{"compound": "ordered AlP0.25As0.25Sb0.5", "space_group": "P3m1, trigonal", "method": "HSE", "theoretical bandgap energy [eV]": 0.92}
{"compound": "2H-tungsten(IV) selenide", "system": "under biaxial strain of -1% in the (0001) plane", "method": "GW (G0W0 from LDA)", "remark": "doubtful", "theoretical bandgap energy [eV]": 1.36, "measured": "unstrained WSe2 (2H, P63/mmc): band gap = 1.2 eV"}
{"compound": "YZrPt4", "space_group": "F-43m", "system": "at 15 GPa", "method": "DFT-LDA", "theoretical bandgap energy [eV]": 0.00}
{"compound": "NiCu9", "space_group": "P-6m2, hexagonal", "method": "GGA-PBEsol", "theoretical bandgap energy [eV]": 0.00, "measured": "Cu0.9Ni0.1 (alloy): band gap = 0 eV (metallic, no gap)"}
{"compound": "ThNi2Si2", "space_group": "I4/mmm, tetragonal", "method": "AM05", "theoretical bandgap energy [eV]": 0.00}
{"compound": "RhPb", "space_group": "P63/mmc", "method": "GGA-PBEsol", "theoretical bandgap energy [eV]": 0.00}
{"compound": "ordered Zr0.5Ti0.5S2", "space_group": "P-3m1, trigonal", "method": "r²SCAN", "theoretical bandgap energy [eV]": 0.27}
{"compound": "TaTe4 (tantalum tetratelluride)", "space_group": "P4/mcc, tetragonal", "system": "under biaxial strain of -1.2% in the (001) plane", "method": "HSE", "theoretical bandgap energy [eV]": 0.00, "measured": "unstrained TaTe4 (P4/mcc): band gap = 0 eV (metallic, no gap)"}